DFT results

PBE run on fluorite-type CoSi2 (Fm-3m, No. 225) finished: volume per atom = 12.9 A^3/atom; vs measured: volume = 12.87 Å³/atom (diffraction)